At the DFT-PBEsol level, K2PtCl6-type rubidium hexachlorotitanate shows a mean atomic volume of 27.0 Å³ per atom. When Rb2TiCl6 (Fm-3m) is measured, the volume is 27.13 Å³/atom (diffraction).